DFT results

Li2Hg3PbBi4 (P4/mmm, #123) / r²SCAN / volume: 26.9 Å³/atom
SrThAu2Ge2 (P-3m1, #164) / GGA-PBEsol / volume: 23.2 Å³/atom
Cs2AgGeCl5 (Cm, #8) / r²SCAN / volume: 31.8 Å³/atom
Ba3SnN (P63/mmc, #194) / r2SCAN+rVV10 / volume: 33.7 Å³/atom
RbK2CoF6 (R-3m, #166), non-spin-polarized / r2SCAN+U / volume: 17.7 Å³/atom
CuSnSbSe3 (Pmn21, #31) / r²SCAN / volume: 27.3 Å³/atom
LiCaBO3 (P63/m) / r²SCAN / volume: 11.4 Å³/atom; vs measured: LiCaBO3 (Pbca): volume 10.30 Å³/atom (diffraction)
ScBe (Cmcm) / r²SCAN / volume: 16.7 Å³/atom
Cs2LiNbO4 (Cmc21, #36) / r²SCAN / volume: 20.4 Å³/atom
Li10MgSn6F36 (P312) / r2SCAN+rVV10 / volume: 15.9 Å³/atom
ZrBe2 (P6/mmm, #191) / r²SCAN / volume: 13.7 Å³/atom
In3AsTeSe2 (Pmm2, #25) / GGA-PBE / volume: 32.7 Å³/atom